Compound, Symmetry, Case, Theory, Remark, Result, measured
FeNb₅, "P4/mmm, tetragonal", -, PET-OMat-S (machine-learned potential), -, bulk modulus B_0 183 GPa, -
wurtzite AlN, -, sheared by +1.5% between the [1-100] and [11-20] axes, HSEsol, -, conduction-band effective mass 0.30 mₑ, -
Hg₂MgTe₃, "Cmc2₁, orthorhombic", -, r²SCAN, -, "mass per unit volume 6.401 g/cm^3; ⟨d_NN⟩ 2.811 Å; lattice constant a 13.83 Å; lattice parameter b 7.990 Å; lattice constant c 7.589 Å; ⟨d_NN⟩ (Mg site, 4-fold coordination) 2.796 Å", -
C₁₄H₁₄Cl₂N₂O₄Pt, "C2/c, monoclinic", -, r²SCAN+D3(BJ), -, V/N 10.7 Å³ per atom, "volume = 10.99 Å³/atom (150 K, diffraction)"
Zr₂Si, "I4/mcm, tetragonal", +1.5% strain applied along the [001] axis, GGA-PBEsol, -, V/N 19.0 Å³ per atom, unstrained Zr2Si (I4/mcm): volume = 19.29 Å³/atom (diffraction)
Sn3SSeTe, C2, C2 order with 71% unlike pairs, BEEF-vdW, doubtful: it includes the strain energy of another functional's geometry, energy difference ΔE with respect to the Imm2 ordered configuration -5.497 meV/atom, -
Cu₃Pt₂, "I4/mmm, tetragonal", -, GGA-PBEsol, -, "mass per unit volume 15.01 g/cm^3; ⟨d_NN⟩ 2.551 Å; lattice constant a 2.757 Å; lattice constant c 16.91 Å; ⟨d_NN⟩ (Cu site, 12-fold coordination) 2.627 Å", -
HgAg₂GeS₂Te₂, "Ama2, orthorhombic", -, GGA-PBEsol, -, V/N 26.6 Å³ per atom, -
CSe₂, "Cmce, orthorhombic", at 2 GPa, LDA, -, V/N 22.6 Å³ per atom, -
AgScInAl, Pmmm, +0.75% uniaxial strain along [010], GGA-PBEsol, -, DOS within ~0.2 eV of E_F 0.528 states/eV per atom; average electron speed at the Fermi level 6.038 10⁵ m/s; energy relative to the unstrained structure 0.316 meV/atom; uniaxial stress (tension positive) 0.787 GPa, -
Sc₂S₃, "Fddd, orthorhombic", under biaxial strain of +2.4% in the (001) plane, r²SCAN+D3(BJ), -, theoretical smallest direct gap 1.345 eV, unstrained Sc2S3 (Fddd): band gap = 2.8 eV
Ga₅N₂P₂As, "Imm2, orthorhombic", -, GGA-PBEsol, -, formation energy -0.27 eV atom⁻¹, -
Pb₂PtLaSi, "I4mm, tetragonal", -, PET-OMat-S (machine-learned potential), -, bulk modulus B_0 70 GPa, -
HfZrTaNbSn2, Aem2, -, HSE06, doubtful: it includes the strain energy of another functional's geometry, formation energy -0.42 eV atom⁻¹, -
CsCl-type YSb, "Pm-3m, cubic", -, MS2, doubtful, average electron speed at the Fermi level 3.516 10⁵ m/s, -
PdGeSe₄, "P2/m, monoclinic", under biaxial strain of +3% in the (100) plane, rev-vdW-DF2, -, DOS within ~0.2 eV of E_F 0.341 states/eV per atom; energy relative to the unstrained structure 16.12 meV/atom; average in-plane stress (σ_xx + σ_yy)/2 (tensile > 0) 3.729 GPa, -